Fr2Se2S (Cmc21) was studied in DFT (r2SCAN), where its maximum zone-centre phonon frequency ω_max of the modelled cell equals 357.1 cm^-1.

Within DFT (LDA), BaAl2O4 (P6322) (+5.4% shear strain between [1-100] and [0001]) is found to have an orientationally averaged electronic relative permittivity ε_r,∞ of 3.050 and a direction-averaged n(0) of 1.746. As measured, unstrained BaAl2O4 (P63) has a refractive index of 1.683 (at 589 nm).

BaO (F-43m) was studied in DD-r²SCANH, where its theoretical E_gap equals 4.54 eV. When BaO (rocksalt, Fm-3m) is measured, the band gap is 4.0 eV.

Within vdW-DF3-opt1, Ba2MgAgAu4Zn4 (C2/m) (remark: doubtful: it includes the strain energy of another functional's geometry) is found to have an enthalpy of formation of -0.47 eV/atom.

ZnTiIrGa (F-43m) was studied in DFT (r2SCAN), where its conduction-band effective mass equals 1.60 m_e.

LiVF6 (C2/m) was studied in hybrid DFT (HSE06), where its theoretical direct gap E_g,dir equals 4.897 eV.

Within LAK, Ba4As (Pm-3m) is found to have an enthalpy of formation of -0.55 eV/atom.

Within hybrid DFT (HSE06), PtAu2 (P-3m1) is found to have an average volume per atom of 16.6 Å3/atom.

Within vdW-DF2, LaCoIrGe2 (I-4m2) is found to have a theoretical E_gap of 0.00 eV.

ordered Mg0.4Cd0.6O (Imm2) was studied in rev-vdW-DF2, where its average volume per atom equals 14.6 Å3/atom.

Within DFT-PBEsol, ZrSi2CGe2 (Imm2) (-3% biaxial strain in the (100) plane) is found to have a softest optical mode frequency at q = 0 (negative if unstable) of 11.62 cm^-1.

NbS (P-6m2) was studied in DFT-PBEsol, where its crystallographic density D_x equals 6.841 g cm⁻³, its average nearest-neighbor distance equals 2.501 angstrom, its cell length a equals 3.264 angstrom, its c lattice constant equals 3.287 angstrom and its min. NN distance for Nb equals 2.501 angstrom. Experimentally, it has a = 3.35, c = 3.2 Å (diffraction).

In6N3PAs2 (P31m) (at 4 GPa) was studied in hybrid DFT (HSE06), where its D(E) averaged from about 0.4 eV below to about 0.4 eV above E_F equals 0.095 states/eV per atom.

La2Y3LiS8 (P1) was studied in r²SCAN+SOC, where its hole eff. mass (directional harmonic avg.) equals 0.658 m_e.

Within DFT-PBEsol, Ca2V2O7 (C2/m) is found to have a modulus of rigidity (Hill average) of 30.38 GPa, a Hill-averaged Young's modulus of 80.60 GPa, a polycrystalline Poisson's ratio ν (Hill average) of 0.326, a longitudinal wave speed c_L in a polycrystal of 6.215 km/s and a transverse sound velocity v_t of the polycrystalline aggregate of 3.156 km/s.

Within r²SCAN+SOC, Sc2Ru3Ga (Cmmm) is found to have an average volume per atom of 15.3 Å3/atom.